Simulation summary

The (001) surface of MgGeO3 (C2/m) (5.7 Å film) was studied in PBE, where its mean nearest-neighbor separation equals 1.802 Å, its distance between the top and bottom atomic planes of the slab equals 4.569 Å and its shortest interatomic contact equals 1.712 Å.
Within PBEsol, orthorhombic NbMo (Cmmm) is found to have a cell volume per atom of 16.2 Å^3/atom.
2H-carborundum was studied in SCAN, where its computed largest gap near E$_{F}$ equals 2.648 eV and its computed gap between the highest occupied and lowest unoccupied levels equals 2.648 eV. When SiC (P63mc) is measured, the band gap is 3.3 eV (2H).
Within HSE06@PBE, the (100) surface plane of tetragonal Ag$_{2}$InAlSe$_{4}$ (I-4) (9.0 Å thick) is found to have an electron affinity of 4.88 eV.
paratellurite (tellurium(IV) oxide) was studied in PBE+D3, where its computed bandgap energy equals 2.88 eV. As measured, TeO2 (P43212) has an optical gap of 3.75 eV (α).
Within PBE, In substituting for Sn in a sheet of ZrSn2S6 (1 in 6) is found to have a workfunction of 6.73 eV.
Within PBE, substitutional F on the O site in tetragonal CsAuO (I4/mmm) (25% F-doped) is found to have a total magnetic moment per cell of 1 μB and a maximum site-projected spin moment of 0.149 μB.
Within PBE+D3(BJ), a 2D slab of monoclinic BiSbSe$_{2}$Te (P2/m) (1-layer) is found to have a computed minimum direct band gap of 1.195 eV. Measurements on bulk BiSbSe2Te (tetradymite solid solution, R-3m) find a band gap of 0.3 eV (77 K, scanning tunneling spectroscopy).
The (010) surface plane of monoclinic GeSiO$_{4}$ (Pc) (15.3 Å thick) was studied in PBE+D3, where its electron affinity equals 5.23 eV.
trigonal Re$_{2}$WO$_{9}$ (P-3m1) was studied in LDA, where its computed bandgap energy equals 0.00 eV.
Within PW91, the (11-20) surface plane of hexagonal RuIr (P-6m2) (5.4 Å thick) (remark: doubtful: it includes the strain energy of another functional's geometry) is found to have a surface formation energy of 3.46 J m⁻².
The (11-20) surface of In2BPSb2 (P3m1) (4.2 Å film) was studied in PBE+D3(BJ), where its ionisation energy equals 5.01 eV.